DFT results

With r2SCAN, we obtain for hexagonal Ta3AlC2 (No. 194) a redness minus yellowness (a* − b*) of -6.7.

With r2SCAN, we obtain for tetragonal AcHg6 (No. 123) a density of 12.02 g cm⁻³, a formation energy ΔEcp relative to the most competing phases of 32 meV atom⁻¹, an E_coh of 1.17 eV atom⁻¹ and a density of states at the Fermi level of 0.56 per eV per atom.

Calculations on tetragonal KLiTe (No. 129) with DD-RSH-CAM with spin-orbit coupling yield a calculated smallest vertical gap relative to the band gap Eg, both from DD-RSH-CAM of 0.00 eV.

Calculations on RuSb (Pnma) with r²SCAN+rVV10, with independent particles yield an imaginary part of the film's refractive index at 365 nm of 1.89 and a real part of the film's complex refractive index at 365 nm of 3.18.

Calculations on B2 MnNi (No. 221) with r2SCAN yield a volume of 12.4 Å³ per atom. Measurements on MnNi (Pm-3m) find a volume of 13.23 Å³/atom (diffraction).

With DD-RSH-CAM with spin-orbit coupling, we obtain for Zn4BeS5 (I-4) a calculated smallest vertical gap relative to the band gap Eg, both from DD-RSH-CAM of 0.00 eV.

With first-order quasi-harmonic phonons in HSE06 (with r²SCAN's k-mesh correction), we obtain for orthorhombic calcium scandate (No. 62) a HSE06 volume at room temperature including vibrational effects of 11.89 Å³ per atom and a degree of cancellation of the positive part of the thermal expansion by negative-γ phonon modes at room temperature with the HSE06 hybrid functional of 0.00 %. Measurements on CaSc2O4 (Pnma) find a volume of 12.20 Å³/atom (diffraction).

Calculations on trigonal Ti6O (No. 163) with r2SCAN yield a ρ(300 K) for 8 nm × 8 nm wire (r2SCAN, SOC-corrected where applicable) of 118.5 uOhm cm, a Drude relaxation time at room temperature (r2SCAN, with any spin-orbit correction) of 10.9 fs, a r2SCAN Ziman electron-phonon resistivity at 77 K, SOC-corrected where applicable of 12.99 uOhm cm, an ωp (r2SCAN + SOC correction, if any) of 2.17 eV, a relative increase in electron-phonon resistivity with temperature at room temperature in r²SCAN (spin-orbit correction included, if any) of 0.375 % per K and a ratio of worst-direction to best-direction resistivity in r2SCAN, after any SOC correction of 1.12.